Calculated properties

## ZrTe3O8 (space group Ia-3)
PBEsol results
heat of formation: -1.68 eV/atom

## alpha-CoI₂
r2SCAN results
Co spin moment: 2.52 μ_B

## rock-salt CsF (space group Fm-3m)
PBEsol, at 300 K with vibrations, on the crystal relaxed again in that results
V/N: 27.4 Å^3/atom
measured: volume 27.11 Å³/atom (diffraction)

## NiAs-type PtSn (space group P6₃/mmc)
PBE+D3 results
V/N: 20.2 Å^3/atom
measured: volume 19.78 Å³/atom (diffraction)

## defect chalcopyrite HgIn2Te4 (space group I-4)
rev-vdW-DF2 results
heat of formation: -0.24 eV/atom

## spinel ZnCo₂O₄
optB88-vdW results
unit cell dimension a: 8.130 Å
measured: a = 8.108 Å (spinel)

## beta-NiS
AM05 results
V/N: 13.2 Å^3/atom
measured: volume 14.02 Å³/atom (diffraction)

## Ni₃TeO₆ (space group R3)
r2SCAN results
heat of formation: -1.20 eV/atom
measured: formation enthalpy -1265 kJ/mol (powder, 298 K, transpiration vapour pressure)

## zircon-type HoPO₄
revPBE+D3 results
remark: the highest polar mode's
νTO(Γ): 1030 cm-1

## β-Nb₃Br₈
RPBE results
remark: it relaxed far from the starting structure; the highest polar mode's
νTO(Γ): 285 cm-1

## GaN, on the r2SCAN structure
G₀W₀@r2SCAN results
calculated band gap: 3.52 eV
measured: band gap 3.44 eV (hexagonal, 298 K)

## Ba₂ZnV₂O₈ (space group P2₁/c)
vdW-DF3-opt2 results
unit cell dimension a: 7.873 Å
lattice constant b: 16.119 Å
unit cell dimension c: 6.171 Å
lattice angle β: 90.40 deg

## mullite-type Bi₂Ga₄O₉
BEEF-vdW results
bulk modulus B: 82 GPa
measured: bulk modulus 102 GPa (synchrotron powder XRD in diamond anvil cell)

## Al
r2SCAN+D4 results
stiffness matrix element C33: 150 GPa
stiffness matrix element C44: 50.7 GPa
stiffness matrix element C66: 50.7 GPa
measured: C44 28 GPa (fcc, single crystal, 300 K, literature measurements)

## Lu₅In₃ (space group P6₃/mcm)
r2SCAN results
heat of formation: -0.46 eV/atom

## La₃Te₄ (space group I4̄3d)
PBEsol results
V/N: 30.9 Å^3/atom
measured: volume 31.88 Å³/atom (diffraction)

## orthorhombic Sb₂Se₃ (space group Pnma)
RPBE results
remark: it relaxed far from the starting structure
static dielectric constant ε0: 44.2
measured: static permittivity 110 (at 10 GHz, approximate)

## tetragonal CsAuCl₃ perovskite
r2SCAN+rVV10, corrected for spin-orbit coupling results
heat of formation: -1.32 eV/atom

## CsInTe2 (space group C2/c)
rev-vdW-DF2 results
unit cell dimension a: 12.413 Å
lattice constant b: 12.412 Å
unit cell dimension c: 18.237 Å
lattice angle β: 99.72 deg

## rock-salt AgCl (space group Fm3̄m)
HSE06+D3 results
θ_Debye: 158 K
measured: Debye temperature 183 K (298 K, calorimetric, room temperature fit)

## stephanite (Ag₅SbS₄)
SCAN results
unit cell dimension a: 7.751 Å
lattice constant b: 12.356 Å
unit cell dimension c: 8.820 Å
measured: a = 7.84, b = 12.47, c = 8.54 Å (diffraction, on the paper's own axes)

## ThOTe (space group P4/nmm)
revPBE results
remark: it relaxed far from the starting structure
heat of formation: -2.54 eV/atom

## rock-salt MgS (space group Fm-3m)
PET-MAD (a learned potential that was trained on r2SCAN), at its own relaxed structure and not DFT's results
V/N: 17.6 Å^3/atom
measured: volume 17.61 Å³/atom (diffraction)

## haydeeite (Cu₃Mg(OH)₆Cl₂)
PBE+D3 results
Cu spin moment: 0.62 μ_B